Calculated properties

crystal  symmetry  case  experiment  method  remark  result
gallium aluminum nitride (Ga2AlN3)  P3m1  -  Ga2AlN3 (alloy, P63mc): band gap 4.09 eV (film, photoluminescence peak)  WC  -  calculated band gap 2.36 eV
ruthenium bismuth selenide (RuBiSe)  P21/c  -  -  SCAN  doubtful: it includes the strain energy of another functional's geometry  formation energy from the elements -0.24 eV per atom
PdAu2Zn2  R-3m  at 3 GPa  -  r2SCAN  -  a 4.289 Å; c-axis lattice parameter 14.25 Å; crystallographic density D_x 13.84 g/cc; mean NN distance 2.610 Å; distance from gold to the closest atom in its first coordination shell 2.602 Å; maximum first-shell bond length around gold 3.251 Å
intermetallic Ag3Zn2Al  Cmmm  -  -  r2SCAN+D3(BJ)-ATM+SOC  -  cell volume per atom 15.5 A^3/atom
PbCdSeTe  P3m1  -  -  HSE06+D3(BJ)  -  cell volume per atom 32.3 A^3/atom
Hf2Se4IBr3  P1  -  -  BEEF-vdW  -  cell volume per atom 31.5 A^3/atom
lithium silver sulfide (LiAgS)  Cmme  -  -  PBEsol  -  calculated band gap 1.53 eV
scandium platinum silicide (ScPt2Si2)  C2/m  -  -  r2SCAN  -  crystallographic density D_x 9.895 g/cc; mean NN distance 2.483 Å; a 5.420 Å; lattice constant b 6.662 Å; c-axis lattice parameter 5.166 Å; β (conventional cell) 117.9 deg
calcium hafnium zirconium nitride (Ca2HfZrN4)  P2/m  -  -  HSE06  -  mean separation ⟨d⟩ between calcium and its 6 closest neighbors 2.485 Å
cesium rubidium sulfide (CsRbS2)  Imm2  -  -  GAM  doubtful  directionally averaged hole effective mass (harmonic mean) 2.438 m_e
aluminum arsenide (AlAs)  P42/mnm  -  AlAs (F-43m): formation enthalpy -120 kJ/mol (298 K, thermochemical tables)  PBEsol  -  formation energy from the elements -0.36 eV per atom
lanthanum indium copper oxide (La3InCu4O8)  R-3m  -  -  PBEsol  -  Θ_D (elastic) 287.4 K